Crystal; Symmetry; Functional; Volume [A^3/atom]; experimental value
SnCuAg2; Pmn21; SevenNet-0 (machine-learned potential); 17.8; -
ordered W0.5Mo0.5; Cmmm; PET-MAD-S 1.6 (machine-learned potential); 15.9; -
ScGaO3; Pnma; DFT (PBEsol); 10.0; -
ordered In0.5Ga0.5Sb; Cm; PET-OMat-S (machine-learned potential); 26.4; -
AgPt; P-6m2; DFT (PBE); 16.5; -
anatase-type ZrO2; -; rigid-ion Morse (force field); 14.2; ZrO2 (P21/c): volume = 11.72 Å³/atom (diffraction)
ordered PbTe0.75S0.25; Pm-3m; DFT (PBE); 33.5; -
wolframite-type NbScO4; -; MACE-MPA-0 (machine-learned potential); 12.1; -
Zn2CdMgSeS3; Cm; DFT (PBEsol); 22.1; -
ordered Sn1.5Si1.5N4; Pm; r2SCAN meta-GGA; 13.3; -
Hf2InYO7; C2; AM05; 15.6; -
ordered GaAs0.8Sb0.2; Imm2; PET-OMAD-S (machine-learned potential); 23.8; -